{"formula": "hexagonal MoRh", "sg": "P-6m2", "xc": "PET-OMAD-S (machine-learned potential)", "V/N [Å³/atom]": 14.3}
{"formula": "monoclinic HfZr2Ti6CN2", "sg": "Cm", "xc": "SCAN+rVV10", "V/N [Å³/atom]": 15.1}
{"formula": "tetragonal RbCu4S3", "sg": "P4/mmm", "case": "using the KCu4S3 cell parameters", "xc": "optB88-vdW", "remark": "doubtful: the average over energy may be far from the value at the Fermi level itself, and can even change the other way", "density of states N(E) averaged over approximately E_F ± 0.2 eV [states/eV per atom]": 0.516}
{"formula": "trigonal B2NP", "sg": "P3m1", "xc": "GFN1-xTB (tight binding)", "K_0 [GPa]": 218}
{"formula": "LaPtSn", "sg": "P-6m2", "case": "-2.4% biaxial strain in the (11-20) plane", "experiment": "unstrained LaPtSn (Pnma): volume 23.63 Å³/atom (diffraction)", "xc": "rMS-RPBEl", "V/N [Å³/atom]": 24.2}
{"formula": "A15 Nb3Au", "experiment": "Debye temperature 280 K (A15, calorimetric)", "xc": "PBEsol", "isotropic Poisson ratio (VRH)": 0.346, "aggregate compressional wave velocity V_P [km/s]": 5.077, "transverse wave speed c_T in a polycrystalline solid [km/s]": 2.466, "θ_D from the mean sound velocity [K]": 319.1}
{"formula": "trigonal Sr2SeI2", "sg": "P-3m1", "xc": "r2SCAN+D3(BJ)", "V/N [Å³/atom]": 38.8}
{"formula": "tetragonal BaRhCoAs2", "sg": "I-4m2", "xc": "TASK", "density of states N(E) averaged over approximately E_F ± 0.2 eV [states/eV per atom]": 0.822}
{"formula": "rhombohedral ordered Cd0.5Mg0.5Se0.25Te0.75", "sg": "R3m", "xc": "HSE06", "V/N [Å³/atom]": 32.7}
{"formula": "hexagonal KCuSe", "sg": "P-6m2", "xc": "r2SCANh", "calculated bandgap energy [eV]": 1.12}
{"formula": "δ-TaNO", "case": "biaxially strained by +0.75% in the (001) plane", "xc": "r2SCAN", "lattice constant a [Å]": 3.937, "c-axis lattice parameter [Å]": 10.17, "theoretical density [g/cm³]": 8.888, "mean nearest-neighbor separation [Å]": 1.950, "distance from nitrogen to the closest atom in its first coordination shell [Å]": 1.935, "longest N–neighbour distance in the first coordination sphere [Å]": 2.060}
{"formula": "Na2Fe2OTe2", "sg": "I4/mmm", "xc": "PBEsol", "density of states N(E) averaged over approximately E_F ± 0.2 eV [states/eV per atom]": 0.639, "electron spin polarization in an energy window around E_F [%]": -28.18, "G_Hill [GPa]": 18.65, "Hill Young's modulus E_H [GPa]": 49.12, "elastic constant C11 [GPa]": 78.47, "elastic constant C12 [GPa]": 53.70}
{"formula": "tetragonal Cu3Al", "sg": "I4/mmm", "xc": "HSE06", "V/N [Å³/atom]": 12.5}
{"formula": "monoclinic ordered Mg0.25Cd0.75S0.5Te0.5", "sg": "Cm", "xc": "r2SCAN", "V/N [Å³/atom]": 29.2}
{"formula": "hexagonal LaCu2Ga3", "sg": "P6/mmm", "case": "biaxially strained by -1.6% in the (10-10) plane", "xc": "r2SCAN+SOC", "density of states N(E) averaged over approximately E_F ± 0.2 eV [states/eV per atom]": 0.289, "mean in-plane stress (negative in compression) [GPa]": -2.894}
{"formula": "monoclinic Hg3As2I2", "sg": "C2/m", "xc": "HSE06+D3(BJ)", "V/N [Å³/atom]": 29.7}